LDA gives a (001)-oriented α-cristobalite germanium dioxide surface (7.3 Å film) a conduction band minimum below the vacuum level of 5.71 eV.
GGA-PBEsol predicts that the (11-20) surface of iron platinum (FePt) (R-3m, No. 166) (4.0 Å film) has a surface energy per unit area of 2.33 J/m^2.
As measured, S (Fddd) has a band gap of 2.5 eV. LDA gives sulfur (S) (C2, No. 5) (remark: doubtful: it relaxed to a cell whose proportions differ from the given one's by over 8%) a computed E_g of 1.21 eV.
In the lab, SiO2 (amorphous) shows an ionisation energy of 9.4 eV. GGA-PBEsol predicts that the (0001) surface of quartz (silica) (P3121, No. 152) (9.2 Å film) has an IP of 8.40 eV.
rSCAN predicts that the (10-10) surface of K2ClBr (R-3m) (7.6 Å film) (remark: doubtful: it includes the strain energy of another functional's geometry) has a surface energy per unit area of 0.36 J/m^2.
PBEsol+D3(BJ) gives In substituting for Ge in beta-Ge3N4 (P63/m) (1 in 12) (remark: doubtful) a total spin moment m_s of the cell of 0.002 μB and a largest single-site spin moment (m_max) of 0.000 μB.
LDA predicts that a substitutional sulfur impurity at the tellurium site in HfZrSe2Te2 (P2/m, No. 10) (1 in 8) has a DOS within ~0.4 eV of E_F of 0.209 states/eV per atom.
GGA-PBE predicts that AuAl (P21/m) has an average volume per atom of 17.5 Å^3/atom.
HSE06@PBE gives a neutral hydrogen monovacancy (site 1 of 2) in a sheet of CaH4CdO4 (20-atom cell) (remark: doubtful) a conduction band minimum below the vacuum level of 3.80 eV.
As measured, Rb2SnBr6 (Fm-3m) has a = 10.577 Å (single crystal, 101 K, single-crystal X-ray diffraction). GGA-PBE predicts that vacancy-ordered double perovskite rubidium hexabromostannate (Fm-3m, No. 225) has a cell parameter a of 10.99 Å.
PET-OMat-S (machine-learned potential) gives a (010)-oriented TiNbSiGe surface (Cm, No. 8) (7.2 Å film) a surface energy per unit area of 1.58 J/m^2.
GGA-PBEsol gives a substitutional niobium impurity at the hafnium site in anatase hafnium oxide (1 in 10) a total spin moment m_s of the cell of 1 μB and a largest single-site spin moment (m_max) of 0.435 μB.